First-principles data

- BiSeI [Pnma]: r²SCAN+rVV10 V/N 33.1 Å³ per atom [experiment: volume 32.34 Å³/atom (293 K, diffraction)]
- V2TaTiC4 [P2/c], -1.5% biaxial strain in the (100) plane: GFN1-xTB (tight binding) (remark: doubtful: it relaxed to a cell whose proportions differ from the given one's by over 8%) V/N 8.2 Å³ per atom
- V2SnGeH2 [Pmm2]: PBE V/N 12.0 Å³ per atom
- InAuO (indium gold oxide) [Cmme]: MACE-MPA-0 (machine-learned potential) V/N 21.6 Å³ per atom